Computed values

Ba3Si5 (space group P-62m, no. 189) by hybrid DFT (HSE06) → volume 28 Å³ per atom
Mg2PbSb4Si (space group I-4, no. 82), -0.8% (001) biaxial strain by optB88-vdW → volume 34 Å³ per atom
MgCN2 (space group R-3m), +3% uniaxial strain along [0001] by DFT (r2SCAN) → volume 11 Å³ per atom
CdMgTe2 (space group Pmm2) by HISS → volume 34 Å³ per atom
AcCuF6 (space group C2/m), at 10 GPa by DFT (r2SCAN) → volume 12 Å³ per atom
AgPdTi2 (space group Fm-3m, no. 225) by HSEsol → volume 16 Å³ per atom
BiTaO4 (space group Pnc2) by MACE-MPA-0+D3(BJ) (machine-learned potential) → volume 14 Å³ per atom [experiment: BiTaO4 (Pnna): volume 13.72 Å³/atom (diffraction)]
LaTaO4 (space group I41/a), +1.2% biaxial strain in the (001) plane by DFT (r2SCAN) → volume 14 Å³ per atom [experiment: unstrained LaTaO4 (Cmc21): volume 13.70 Å³/atom (diffraction)]
CGeSiSn (space group P-4m2, no. 115) by r²SCAN+rVV10 → volume 18 Å³ per atom
Sr2MnO3 (space group Immm) by r²SCAN+rVV10 → volume 15 Å³ per atom
ZnPbP2 (space group I-42d) by rMS-RPBEl → volume 24 Å³ per atom
BeHg5Se4Te2 (space group P3m1) by DFT (PBEsol) → volume 29 Å³ per atom
Ge3Nb4Sn (space group Pm, no. 6) by hybrid DFT (HSE06) → volume 19 Å³ per atom
B4HfZr (space group P6/mmm, no. 191) by DFT (r2SCAN) → volume 10 Å³ per atom
Sn4Si3C (space group P3m1), +0.75% biaxial strain in the (0001) plane by GFN1-xTB (tight binding) → volume 24 Å³ per atom
zinc-blende TeZn, -1.2% [001] uniaxial strain by PBEsol+D3(BJ) → volume 27 Å³ per atom [experiment: unstrained TeZn (F-43m): volume 28.22 Å³/atom (diffraction)]
ZrPt2S6 (space group C2/m) by rVV10 → volume 21 Å³ per atom
AuCuSb (space group F-43m, no. 216) by PET-OMat-S (machine-learned potential) → volume 21 Å³ per atom
In2SSn (space group I-42d, no. 122), -1.5% (001) biaxial strain by DFT (r2SCAN) → volume 31 Å³ per atom
Cl3Sn (space group C2/m, no. 12), under 8 GPa by PET-OMAD-S+D3(BJ) (machine-learned potential) (remark: doubtful: the cells may differ in a second way, such as a distortion that only some of them made, so their differences needn't come from the stated change) → volume 21 Å³ per atom
Co3Ge2In2 (space group Immm, no. 71) by hybrid DFT (HSE06) → volume 15 Å³ per atom
AlBAs2 (space group P-4m2), -3% biaxial strain in the (100) plane by DFT (PBEsol) → volume 17 Å³ per atom
Mg3ZnO4 (space group P3m1), -2% uniaxial strain along [0001] by PET-MAD-S 1.6 (machine-learned potential) → volume 12 Å³ per atom
CoNi4Ru3 (space group P4/mmm, no. 123) by MACE-MPA-0 (machine-learned potential) → volume 12 Å³ per atom
Ag2Hf (space group P4/nmm, no. 129), under 7.5 GPa by DFT (PBEsol) → volume 17 Å³ per atom
Ni4Au (space group R-3m), at 6 GPa by CHGNet 0.3.0 (machine-learned potential) → volume 12 Å³ per atom
B4Ga3P7 (space group I-4m2, no. 119), -1% (100) biaxial strain by DFT (r2SCAN) → volume 15 Å³ per atom
AuTa2 (space group Fmmm, no. 69) by vdW-DF3-opt1 → volume 17 Å³ per atom
Cu2PbSe4Zn (space group I-4, no. 82), under 2 GPa by HISS → volume 23 Å³ per atom
AsMgNaO4 (space group I-4, no. 82), under 10 GPa by DFT (PBEsol) → volume 13 Å³ per atom
Ba6S2Se3Te (space group C2/m, no. 12), -2% (001) biaxial strain by DFT (r2SCAN) → volume 36 Å³ per atom
B3Ca4LaO10 (space group Cm, no. 8) by DFT (PBEsol) → volume 13 Å³ per atom [experiment: volume 13.01 Å³/atom (diffraction)]